First-principles data

At the PBEsol level, KNaZn2P2 in P-3m1 (remark: doubtful) shows a mean electronic relative permittivity of 8.714 and a long-wavelength refractive index (mean over directions) of 2.952.

At the PBEsol level, TaPd2Ni in P4/mmm shows a formation energy of -0.26 eV/atom.

According to LDA, KLaO2 in R-3m (at a pressure of 2.5 GPa) has a volume of 17.2 Å³/atom. In experiments on KLaO2 (R-3m) at ambient pressure, the volume is 18.49 Å³/atom (diffraction).

At the MACE-MPA-0 (machine-learned potential) level, HfPtGa in P63/mmc shows a bulk modulus of 156 GPa.

According to HSE06, BeCd3Te4 in P3m1 has a calculated smallest direct gap of 1.824 eV.

At the PET-MAD-S 1.6 (machine-learned potential) level, Al4NAs2P in P3m1 shows an elastic constant C44 of 41.65 GPa, a Poisson's ratio (Hill average) of 0.313, a Vickers hardness (empirical estimate) of 5.724 GPa, a longitudinal speed of sound in a polycrystal of 6.475 km/s, a transverse speed of sound in a polycrystal of 3.380 km/s and an elastic Debye temperature of 422.4 K.

At the PBEsol level, NbB4 in P63/mmc shows a lowest optical phonon at the zone centre (negative if imaginary) of 128.3 cm⁻¹, a resistivity from phonons at 300 K (in the basal plane) of 31.04 μΩ cm, a resistivity from phonons at 300 K (along c) of 7.860 μΩ cm, an electron-phonon coupling constant λ of 0.437 and an electrons' mean free path at 300 K of 7.514 nm.

According to PBEsol, Sc2S2O6ClF in Pm has a shear modulus (Hill average) of 23.08 GPa, a Young's modulus (Hill average) of 59.99 GPa, a Poisson's ratio (Hill average) of 0.300, a longitudinal speed of sound in a polycrystal of 5.533 km/s and a transverse speed of sound in a polycrystal of 2.959 km/s.

According to PBEsol+DMFT, Ca2PdRh in Fm-3m has a largest lasting moment of a d shell in the paramagnet of 0.026 μB, a largest instantaneous moment of a d shell of 0.881 μB and a mass enhancement of the quasiparticles of 1.028.

According to TASK, Fr2RbH3 in I4/mmm has a calculated smallest direct gap of 4.518 eV.

At the MACE-MPA-0 (machine-learned potential) level, CsRb3TlBr5 in P1 shows a formation energy of -1.72 eV/atom.

According to HSE06, VP2 in C2/m has a calculated band gap of 0.00 eV.

At the r²SCAN+rVV10 level, Mg2CoZnCu2 in C2/m shows a volume of 13.9 Å³/atom.

According to DD-r²SCANH, Al2PAsO8 in Cmmm (+2.4% shear deformation between [001] and [100]) has a calculated band gap of 5.73 eV.

At the r²SCAN level, CsMgRhCl6 in P312 shows a density of 2.892 g/cm³, a mean distance to the nearest neighbour of 2.496 Å, a lattice constant a of 6.286 Å, a lattice constant c of 7.935 Å and a mean distance from the Cs site to its 6 nearest neighbours of 3.463 Å.

According to r²SCAN, Au2Al2S2TeSe in P1 has a hole mass (harmonic mean over directions) of 0.516 m_e.

At the r²SCAN level, MgRh2In in P4/mmm shows a formation energy of -0.59 eV/atom.

According to PBEsol, Re2CoZn in P4mm has a magnetic moment of 0.17 μB/atom.

At the GFN1-xTB (tight binding) level, Ga4As2BiP in I-4 (+1.6% biaxial (110) strain at constant perpendicular cell length) (remark: without LO-TO splitting) shows a highest zone-center phonon of 246 cm-1.

At the optB88-vdW level, LaIrBiO6 in P312 (remark: doubtful: it includes the strain energy of another functional's geometry) shows a formation energy of -1.89 eV/atom.

At the HISS+SOC level, Cs2AgAs in Cmcm (+3% biaxial strain parallel to (001)) shows a calculated band gap of 1.82 eV.

At the r²SCAN level, Ta2V4C3N3 in P3m1 shows a resistivity from phonons at 300 K (in the basal plane) of 54.86 μΩ cm, a resistivity from phonons at 300 K (along c) of 118.8 μΩ cm, an electron-phonon coupling constant λ of 0.832 and an electrons' mean free path at 300 K of 2.024 nm.

According to HSE06, In2GaN2As in P3m1 has a calculated band gap of 0.00 eV.

According to PBEsol, trilead tetraoxide in Pbam (+1.5% biaxial strain parallel to (100)) has a static dielectric constant of 27.7. As measured, unstrained Pb3O4 (P42/mbc) has a static permittivity of 17.8 (at 400 MHz).

At the HSE03 level, BaAuO2 in C2/m shows a calculated band gap of 0.00 eV.

According to PET-MAD-S 1.6+D3(BJ) (machine-learned potential), GaAlAs2 in P21/m has a mean lattice thermal conductivity at 300 K of 33.46 W/(m K) and a mean lattice thermal conductivity at 300 K with a single isotope of each element of 33.97 W/(m K). Measurements on Al0.5Ga0.5As (alloy, F-43m) find a thermal conductivity of 11 W/(m K) (alloy).

According to PBEsol, La2YFe3Si6 in C2/m (+1.12% shear deformation between [100] and [010]) has a lowest optical phonon at the zone centre (negative if imaginary) of 104.6 cm⁻¹.

According to r²SCAN, AuAgCu2 in I4/mmm has a formation energy of 0.01 eV/atom.

At the optB86b-vdW level, SrCaLa4In2N2 in I4/mmm shows a density of states within about 0.2 eV of the Fermi level of 0.531 states/eV per atom.

According to vdW-DF2, SrRuTeO6 in P312 has a magnetic moment of 0.22 μB/atom.

According to rev-vdW-DF2, Mg4CuAg2 in R-3m (remark: doubtful: it includes the strain energy of another functional's geometry) has a formation energy of -0.13 eV/atom.

According to r²SCAN, MgYScAl in F-43m has a formation energy of -0.32 eV/atom.